Calculated properties

## Zr<sub>3</sub>TaC<sub>2</sub> (space group #164)
DFT-PBEsol results
formation energy: -0.62 eV per atom

## Ti3Pt (space group Pm-3n), Ir substituting for Pt, 1 in 8
N12 results
substitution energy: 0.19 eV

## NiBi<sub>2</sub>F<sub>8</sub>, Pb<sub>Bi</sub> defect in a sheet, 1 of 6 replaced
LDA+U results
remark: not the ground state
electron affinity: 7.99 eV

## Ca2MnWN4 (space group Pmn21)
DFT-HSE06 results
lattice constant a: 7.097 Å
lattice constant b: 6.342 Å
lattice constant c: 5.498 Å

## In<sub>2</sub>Ga<sub>2</sub>PSb<sub>3</sub> (space group #156), (11-20) slab, 8.7 Å thick
r2SCAN+D3(BJ)-ATM results
electron affinity: 3.81 eV

## V<sub>3</sub>Mo<sub>3</sub>B<sub>4</sub> (space group #5), Mn<sub>V</sub> defect (12-fold site), 1 of 9 replaced
DFT-PBEsol results
lattice constant a: 8.180 Å
lattice constant b: 8.200 Å
lattice constant c: 3.080 Å
mean distance from the doped site to its 12 nearest neighbours: 2.528 Å
change in volume per atom: -0.539 %

## CsRbAuP (space group #40), (010) slab, 15.2 Å thick
PET-MAD-S 1.6 (machine-learned potential) results
surface energy: 0.42 J/m²

## vacancy-ordered double perovskite cesium hexaiodotellurate, V<sub>I</sub><sup>0</sup> defect, 36 atoms/cell
DD-RSH-CAM results
computed widest gap near the Fermi level: 1.896 eV
computed gap between filled and empty levels: 1.896 eV
net spin moment of the cell: 1 μB
largest spin moment on one atom: 0.422 μB
measured: undoped Cs2TeI6 (Fm-3m): band gap 1.5 eV (powder, 300 K, UV-vis absorption)

## Hf<sub>2</sub>VS<sub>4</sub>Te<sub>2</sub> (space group #12)
r2SCAN+D3(BJ) results
remark: doubtful
density of states within about 0.2 eV of the Fermi level: 0.293 states/eV per atom

## Ni<sub>2</sub>Cu<sub>3</sub>Al<sub>4</sub>In (space group #8)
DFT-HSE06 results
remark: doubtful: it includes the strain energy of another functional's geometry
energy of mixing from Ni2Cu3Al5 and Ni2Cu3In5 in the Cm structure: 52.95 meV/atom

## aluminium niobate (space group #109)
DFT-r2SCAN results
formation energy: -3.04 eV per atom

## Pb<sub>5</sub>SnS<sub>4</sub>Se<sub>2</sub> (space group #164)
DFT-PBEsol results
bulk modulus: 58 GPa